Computed values

When Se (P21/c) is measured, the volume is 29.25 Å³/atom (150 K, diffraction). Se [Pm-3m] was studied in PET-OMat-S (machine-learned potential), where its V/N equals 23 Å³ per atom.
SrScIn [P4/nmm, no. 129] was studied in PET-OMAD-S (machine-learned potential), where its formation energy per atom equals -0.3 eV per atom.
Within LAK, Ru₃Pt₅Al₈ [Pm-3m, no. 221] (remark: doubtful) is found to have a reflectivity at 589 nm of 45.56 %, an index of refraction at 589 nm of 2.554 and an extinction coefficient k at 589 nm of 2.477.
A neutral Cu vacancy (VCu) in ScNi₄Cu [F-43m, no. 216] (24-site supercell) was studied in MS2, where its electronic DOS in a window of about ±0.4 eV centered on the Fermi energy equals 0.839 states/eV per atom.
YRh₆Si₄ [P-6m2, no. 187] was studied in r²SCAN, where its unit-cell edge length a equals 6.961 Å and its cell parameter along the c axis equals 3.767 Å.
In experiments on Bi2Se3 (rhombohedral, R-3m), the band gap is 0.3 eV (single crystal). Within TM, bismuth(III) selenide [C2/m, no. 12] is found to have a calculated bandgap energy of 0.6 eV.
Experiment gives bulk YGe (Cmcm) a band gap of 0 eV (metallic, no gap). Within HSE06, CrB-type YGe (100) [Cmcm, no. 63] (film 4.2 angstroms in thickness) is found to have a calculated bandgap energy of 0.0 eV.
Within PBEsol, BaSrZnP₂ [Cmc2₁, no. 36] is found to have a directionally averaged hole effective mass (harmonic mean) of 0.326 m_e, an isotropic shear modulus μ (Hill approximation) of 28.94 GPa, a VRH-averaged elastic modulus E of 72.51 GPa, a Hill-averaged Poisson ratio of 0.253 and an isotropic aggregate VP of 4.412 km/s.